We ran PET-OMat-S (machine-learned potential) on B2NP (P3m1) (+2% uniaxial strain along [0001]) (remark: without LO-TO splitting) and found that its highest phonon wavenumber at q = 0 (without LO–TO splitting) is 888 cm-1.

Experiment gives Ge (Fd-3m) a highest zone-centre phonon of 300 cm⁻¹ (at room temperature, by Raman spectroscopy, on intrinsic Ge). When 4H-Ge (P63/mmc) is calculated with GFN1-xTB (tight binding) (remark: without LO-TO splitting), the highest phonon wavenumber at q = 0 (without LO–TO splitting) is 228 cm-1.

We ran PET-OMat-S (machine-learned potential) on Nb2Hf3N5 (R-3m) (remark: without LO-TO splitting) and found that its highest phonon wavenumber at q = 0 (without LO–TO splitting) is 530 cm-1.

We ran MACE-MPA-0+D3(BJ) (machine-learned potential) on ScInO3 (P63/mmc) (on the lattice of InGaO3) (remark: without LO-TO splitting) and found that its highest phonon wavenumber at q = 0 (without LO–TO splitting) is 685 cm-1.

We ran MACE-MPA-0 (machine-learned potential) on Ti4IrNi3 (P4/mmm) (remark: without LO-TO splitting) and found that its highest phonon wavenumber at q = 0 (without LO–TO splitting) is 285 cm-1.

When a two-dimensional crystal of molybdenum(IV) telluride is calculated with PW91 (remark: without LO-TO splitting), the highest phonon wavenumber at q = 0 (without LO–TO splitting) is 284 cm-1.

We ran DFT (PBEsol) on WInO3 (Pm-3m) (+1.5% uniaxial strain along [001]) (remark: without LO-TO splitting) and found that its highest phonon wavenumber at q = 0 (without LO–TO splitting) is 494 cm-1.

We ran PET-OMat-S (machine-learned potential) on AgCoGdB2 (I-4m2) (remark: without LO-TO splitting) and found that its highest phonon wavenumber at q = 0 (without LO–TO splitting) is 632 cm-1.

We ran DFT (PBE) on VNbN2 (Pmm2) (remark: without LO-TO splitting) and found that its highest phonon wavenumber at q = 0 (without LO–TO splitting) is 612 cm-1.

When ordered K2Te0.75Se0.25 (Pm-3m) is calculated with PBE+D3(BJ) (remark: without LO-TO splitting), the highest phonon wavenumber at q = 0 (without LO–TO splitting) is 149 cm-1.

When Pt7Co2Fe3 (P-4m2) is calculated with MACE-MPA-0 (machine-learned potential) (remark: without LO-TO splitting), the highest phonon wavenumber at q = 0 (without LO–TO splitting) is 204 cm-1.

When GeSi2O6 (C2) (-1% uniaxial strain along [001]) is calculated with rigid-ion Morse (force field) (remark: without LO-TO splitting), the highest phonon wavenumber at q = 0 (without LO–TO splitting) is 1047 cm-1.

We ran DFT (PBEsol) on Sn2CGe (P-4m2) (at 4 GPa) (remark: without LO-TO splitting) and found that its highest phonon wavenumber at q = 0 (without LO–TO splitting) is 501 cm-1.

When B2 ZrCu (+1.5% biaxial strain in the (111) plane) is calculated with PET-OMat-S (machine-learned potential) (remark: without LO-TO splitting), the highest phonon wavenumber at q = 0 (without LO–TO splitting) is 164 cm-1.

We ran PET-MAD-S 1.6 (machine-learned potential) on GaIn2Sb3 (Imm2) (remark: without LO-TO splitting) and found that its highest phonon wavenumber at q = 0 (without LO–TO splitting) is 202 cm-1.

We ran MEAM (force field) on osbornite (titanium(III) nitride) (at 12 GPa) (remark: without LO-TO splitting) and found that its highest phonon wavenumber at q = 0 (without LO–TO splitting) is 495 cm-1.